Simulation summary

| crystal | space group | case | theory | remark | result | experimental value |
|---|---|---|---|---|---|---|
| h-TiAl2 | - | - | DFT (PBE) | - | volume 16.0 Å3/atom | volume 16.09 Å³/atom (diffraction) |
| Fe3Ni2Co3Ga2 | P4mm, #99 | - | DFT (PBE) | - | N(E) within ~0.2 eV of EF 0.761 states/eV per atom; spin polarization around the Fermi energy -46.48 %; largest local spin magnetic moment μ_spin 2.812 μB | - |
| Hg3Sb | Pm-3m | - | DFT-LDA | without LO-TO splitting | top zone-centre optical mode 96 1/cm | - |
| GaAl2AsSb2 | Imm2, #44 | - | DFT-LDA | - | bulk modulus B0 61 GPa | - |
| PdNiGeSi | Pm, #6 | +0.8% uniaxial strain along [100] | DFT (r2SCAN) | doubtful: the k-mesh, or the interpolation on it, may be too coarse | energy difference ΔE with respect to the unstrained lattice 0.540 meV per atom; uniaxial stress (tension positive) 0.827 GPa | - |
| FePdCo2 | I4/mmm, #139 | +2.4% biaxial strain in the (001) plane | DFT (r2SCAN) | - | lattice strain perpendicular to the (001) planes -3.057 % | - |
| ZrSi2O6 | C222, #21 | +4.5% biaxial strain in the (001) plane, other dimensions held | CHGNet 0.3.0 (machine-learned potential) | - | energy difference ΔE with respect to the unstrained lattice 44.78 meV per atom; mean biaxial stress (tension positive) 8.761 GPa | - |
| BaAu4Bi2 | R-3m, #166 | - | PET-MAD-S 1.6 (machine-learned potential) | - | volume 26.5 Å3/atom | - |